Calculated properties

Ta1 Ti1 (Cmmm, no. 65) by GGA-PBE => volume 17.7 Å³/atom
Li1 O4 V2 (P2_1/m, no. 11) by MACE-MPA-0 (machine-learned potential) => volume 11.8 Å³/atom; vs measured: Li1 O4 V2 (Fd-3m): volume 10.00 Å³/atom (295 K, diffraction)
Si4Ge3Sn (Pm), -1.5% biaxial strain in the (100) plane by PET-MAD-S 1.6 (machine-learned potential) => volume 22.2 Å³/atom
Ca2 O4 Rh1 (Cmce, no. 64) by GGA-PBEsol => volume 12.2 Å³/atom
As2 Ga5 N1 P2 (R3m, no. 160) by MACE-MPA-0 (machine-learned potential) => volume 20.1 Å³/atom
ordered InTe0.25Se0.25S0.5 (P3m1, no. 156), biaxially strained by -3% in the (0001) plane by MACE-MPA-0+D3(BJ) (machine-learned potential) => volume 28.6 Å³/atom
NiAs-type chromium monotelluride (P6_3/mmc, no. 194), uniaxial strain ∥ [11-20]: +1% by MACE-MPA-0 (machine-learned potential) => volume 23.4 Å³/atom; vs measured: unstrained CrTe (P63/mmc): volume 21.31 Å³/atom (diffraction)
ordered Ba0.5Sr0.5TiO3 (P4/mmm, no. 123), biaxially strained by +1.5% in the (100) plane by PET-OMat-S (machine-learned potential) => volume 12.9 Å³/atom